First-principles data

HSE gives tetragonal rubidium hexaiodotellurate a computed lowest direct bandgap of 2.32 eV and a computed electronic band gap Eg with SOC included of 1.76 eV. When Rb2TeI6 (P4/mnc) is measured, the optical gap is 1.46 eV (300 K, diffuse reflectance). HSE gives Nb2Na2TeS3 [P3m1, #156] a computed lowest direct bandgap of 0.90 eV. HSE predicts that SrMn2P2 [P-3m1] has a computed lowest direct bandgap of 2.15 eV. r²SCAN gives Ag3TlS2 [C2/m, #12] a computed lowest direct bandgap of 0.86 eV. HSE gives bismuth orthoborate [P21/c, #14] a computed lowest direct bandgap of 4.65 eV, a computed electronic band gap Eg with SOC included of 3.78 eV, a crystal density of 6.68 g/cm3 and an energy above the convex hull of competing phases of 6 meV/atom. r²SCAN gives WPbBa2O6 [R-3, #148] a computed lowest direct bandgap of 2.32 eV. HSE gives La4O5S [P-3m1] a computed lowest direct bandgap of 4.43 eV. HSE gives PtRb2P2 [Cmcm, #63] a computed lowest direct bandgap of 1.56 eV. rev-vdW-DF2 predicts that GeBr3Cl [P63mc, #186] has a computed lowest direct bandgap of 2.18 eV. HSE06+D3 gives CaI2 [P-3m1] a computed lowest direct bandgap of 5.24 eV, a crystal density of 4.27 g/cm3 and an energy above the convex hull of competing phases of -694 meV/atom. In the lab, it shows a density of 3.956 g/cm³. HSE predicts that In2Tl3Cl7 [P-1, #2] has a computed lowest direct bandgap of 3.04 eV. HSE gives lead titanate [R-3c, #167] a computed lowest direct bandgap of 2.66 eV. HSE gives RbAu(IO3)4 [C2] a computed lowest direct bandgap of 3.75 eV. As measured, RbAu(IO3)4 (C2) has a band gap of 2.5 eV. HSE gives CsP5 [Imm2, #44] a computed lowest direct bandgap of 2.66 eV. HSE gives Mg3SbI3 [Pm-3m] a computed lowest direct bandgap of 0.87 eV. HSE06+D3 gives SbAsO3 [Pbca] a computed lowest direct bandgap of 3.45 eV, a computed electronic band gap Eg with SOC included of 3.43 eV, a crystal density of 5.09 g/cm3 and an energy above the convex hull of competing phases of 33 meV/atom. HSE gives TiBrF3 [Cmc21, #36] a computed lowest direct bandgap of 3.04 eV. HSE predicts that ZrNaCsI6 [P312, #149] has a computed lowest direct bandgap of 3.03 eV. HSE gives Bi2WO6 [Fmm2] a computed lowest direct bandgap of 3.57 eV. HSE gives RhPS [P213, #198] a computed lowest direct bandgap of 2.49 eV. HSE gives NaCsH2S2 [I4/m, #87] a computed lowest direct bandgap of 4.52 eV. HSE predicts that Rb2U3O20I4 [P-1, #2] has a computed lowest direct bandgap of 4.08 eV and a computed electronic band gap Eg with SOC included of 3.60 eV. HSE06+D3 predicts that Hg3AsSe4Br [P63mc, #186] has a computed lowest direct bandgap of 2.24 eV, a computed electronic band gap Eg with SOC included of 1.86 eV, a crystal density of 7.54 g/cm3 and an energy above the convex hull of competing phases of -12 meV/atom. In experiments on it, the optical gap is 2.1 eV (taken as an indirect gap, at an unstated temperature, from a Tauc plot of absorption, on a single crystal). HSE predicts that Pd3Cs2Se4 [Fmmm, #69] has a computed lowest direct bandgap of 2.08 eV. r2SCAN+rVV10 gives TlC2O2 [P-1, #2] a computed lowest direct bandgap of 2.27 eV. r2SCAN+rVV10 predicts that nepheline (AlNaSiO4) [P63, #173] (spin polarization neglected) has a computed lowest direct bandgap of 5.24 eV. HSE gives Ge2PoI2 [R3m] a computed lowest direct bandgap of 1.02 eV. HSE predicts that PbK2I2F2 [I4/mmm, #139] has a computed lowest direct bandgap of 3.92 eV. HSE gives potassium hexaiodotellurate [P21/c, #14] a computed lowest direct bandgap of 2.44 eV. HSE gives magnesium tungstate [C2/m, #12] a computed lowest direct bandgap of 5.90 eV. In experiments on MgWO4 (wolframite, monoclinic, P2/c), the band gap is 4.06 eV. r²SCAN predicts that Lu4C3 [I-43d, #220] has a computed lowest direct bandgap of 0.80 eV. HSE gives Cd2CuLuSe4 [R3m, #160] a computed lowest direct bandgap of 1.62 eV.